{"formula": "zinc tin antimonide (ZnSnSb2)", "sg": "I-42d", "xc": "r2SCAN+rVV10", "cell parameter a [Å]": 6.280, "lattice parameter c [Å]": 12.601, "lab value": "a = 6.273, c = 12.546 Å (chalcopyrite, 298 K)"}
{"formula": "rhombohedral perovskite cesium trichlorogermanate", "xc": "vdW-DF3-opt2", "theoretical Eg^dir [eV]": 1.54}
{"formula": "Ba5In4Te4S7", "sg": "Imm2", "xc": "LDA", "E_form [eV atom⁻¹]": -1.3}
{"formula": "Ba4B11O20F", "sg": "Cmc2_1", "xc": "AM05", "cell parameter a [Å]": 18.949, "lattice parameter b [Å]": 10.777, "lattice parameter c [Å]": 8.675, "lab value": "a = 18.811, b = 10.715, c = 8.603 Å (296 K, diffraction, on the paper's own axes)"}
{"formula": "BST 50/50 (BaSrTi2O6)", "sg": "Fm-3m", "xc": "optB88-vdW", "cell parameter a [Å]": 7.931}
{"formula": "Hg3Se2Br2", "sg": "C2/m", "xc": "LDA", "E_form [eV atom⁻¹]": -0.3}
{"formula": "rock-salt lanthanum monosulphide", "sg": "Fm-3m", "xc": "BLYP", "isotropic shear modulus [GPa]": 36.0, "orientation-averaged Young's modulus [GPa]": 92.3, "isotropic Poisson's ratio": 0.283, "C11 [GPa]": 162, "C12 [GPa]": 25.3, "C13 [GPa]": 25.3}
{"formula": "FeSO4", "sg": "Pnma", "xc": "revTPSS", "theoretical Eg^dir [eV]": 1.02}
{"formula": "monoclinic WO3", "sg": "P21/c", "xc": "PBE", "E_form [eV atom⁻¹]": -2.2, "lab value": "formation enthalpy -842.7 kJ/mol (monoclinic, 298 K)"}
{"formula": "inverse Heusler Fe2CoGa", "xc": "r2SCAN+D3", "E_form [eV atom⁻¹]": -0.1}
{"formula": "bcc elemental chromium", "xc": "HSE06+D3", "theoretical energy band gap [eV]": 0.0, "lab value": "band gap 0 eV (a metal, no gap)"}
{"formula": "orthorhombic perovskite strontium metaplumbate", "xc": "r2SCAN+D3", "E_form [eV atom⁻¹]": -2.0, "lab value": "formation enthalpy -949.4 kJ/mol (powder, 298.15 K, isoperibol solution calorimetry in 6M HCl)"}
{"formula": "lacunar spinel AlV4S8", "sg": "F-43m", "xc": "PBEsol", "E_form [eV atom⁻¹]": -1.1}
{"formula": "vanadyl molybdate (VMoO5)", "sg": "P4/n", "xc": "revTPSS", "total magnetic moment per atom [μ_B/atom]": 0.1}
{"formula": "perovskite praseodymium scandium oxide", "xc": "RPBE", "volume per atom [Å3/atom]": 14, "lab value": "volume 13.01 Å³/atom (298 K, diffraction)"}
{"formula": "PdPb2", "sg": "I4/mcm", "xc": "r2SCAN", "cohesive energy [eV atom⁻¹]": 3.46}
{"formula": "CaSnO3", "sg": "Pnma", "xc": "revPBE", "C33 [GPa]": 224, "C44 [GPa]": 67.9, "C66 [GPa]": 83.2}
{"formula": "CsCl-type ammonium chloride", "sg": "P-43m", "xc": "vdW-DF3-opt2", "volume per atom [Å3/atom]": 9}
{"formula": "Pb2NbO2(SeO3)2Cl", "sg": "P2_1", "xc": "B3LYP", "remark": "it relaxed far from the starting structure", "theoretical energy band gap [eV]": 4.0, "lab value": "Pb2NbO2(SeO3)2Cl (monoclinic): band gap 3.67 eV"}
{"formula": "pyrope garnet Mg3Al2Si3O12", "case": "structure from r2SCAN relaxation", "xc": "HISS", "theoretical energy band gap [eV]": 8.3, "lab value": "band gap 8.7 eV (pyrope, 300 K, normal-incidence specular reflectance)"}
{"formula": "Li2B4O7", "sg": "I41cd", "xc": "r2SCAN+D4", "cell parameter a [Å]": 9.408, "lattice parameter c [Å]": 10.327, "lab value": "a = 9.47, c = 10.279 Å (diomignite)"}
{"formula": "Pb2V2O5(SeO3)2", "sg": "P-1", "xc": "PBE0", "cell parameter a [Å]": 6.919, "lattice parameter b [Å]": 7.227, "lattice parameter c [Å]": 9.950, "unit cell angle ∠(b, c) [°]": 97.27, "lattice angle β [°]": 93.65, "unit-cell parameter γ [°]": 95.79}
{"formula": "C15 HfV2", "sg": "Fd-3m", "xc": "BEEF-vdW", "volume per atom [Å3/atom]": 16, "lab value": "volume 16.80 Å³/atom (diffraction)"}
{"formula": "rutile MgF2", "sg": "P42/mnm", "xc": "PBE", "electronic dielectric constant": 2.01, "lab value": "electronic permittivity 1.9 (rutile)"}